Calculated properties

Within PBE+D3, YbAgGe (P-62m, hexagonal) is found to have an elastic stiffness constant C33 of 106 GPa, an elastic stiffness constant C44 of 56.6 GPa and an elastic stiffness constant C66 of 34.5 GPa. As measured, YbAgGe (P-62m) has a C33 of 39.7 GPa (ZrNiAl type, single crystal, 4.2 K, ultrasonic phase comparison), a C44 of 34.4 GPa (hexagonal, single crystal, 4.2 K, zero field, ultrasonic phase comparison) and a C66 of 25 GPa (single crystal, 4.2 K, zero magnetic field, ultrasonic phase comparison).
spinel zinc gallate was studied in optB88-vdW, where its atomic volume equals 10.7 Å3/atom.
Pt2Al3 (P-3m1, trigonal) was studied in r²SCAN+rVV10, where its E_f equals -1.05 eV/atom. Experimentally, it has a formation enthalpy of -475 kJ/mol (quoted from the de Boer and Pretorius compilations).
magnesium aluminate spinel (Fd-3m, cubic) was studied in PBE0, where its calculated smallest direct band-gap energy Eg,dir equals 7.96 eV.
ScPd (Pm-3m) was studied in r²SCAN+D3, where its lattice parameter a equals 3.273 angstrom. In experiments on it, a = 3.282 Å (CsCl type).
L10 NbIr was studied in BEEF-vdW, where its polycrystalline shear modulus G equals 105 GPa, its isotropic modulus of elasticity E equals 276 GPa, its effective isotropic Poisson ratio equals 0.317, its elastic stiffness constant C11 equals 425 GPa, its elastic stiffness constant C12 equals 130 GPa and its elastic stiffness constant C13 equals 183 GPa. When it is measured, the Young's modulus is 268 GPa (L1_0).
LiCrGe2O6 (P21/c, monoclinic) was studied in optB86b-vdW, where its bulk modulus K equals 107 GPa.
wurtzite CdSe (P63mc) was studied in r²SCAN0 (remark: the highest of several in any direction), where its νLO(Γ) equals 211 1/cm. As measured, it has a zone-centre LO phonon of 211 cm⁻¹.
Within DFT (r2SCAN), SrMg3SiN4 (I41/a) is found to have an atomic volume of 12.5 Å3/atom. When it is measured, the volume is 12.40 Å³/atom (293 K, diffraction).
Within r²SCANh, aragonite-type lead carbonate is found to have a calculated Eg of 4.56 eV. Experiment gives it a band gap of 4.4 eV.
Pd (palladium) (Fm-3m, cubic) was studied in rVV10, where its atomic volume equals 15.8 Å3/atom. Experimentally, it has a volume of 14.75 Å³/atom (diffraction).
Heusler Co2TiAl was studied in MS2, where its E_f equals -0.65 eV/atom. As measured, Co2TiAl (Fm-3m) has a formation enthalpy of -220 kJ/mol (powder, 298 K, high-temperature direct synthesis calorimetry).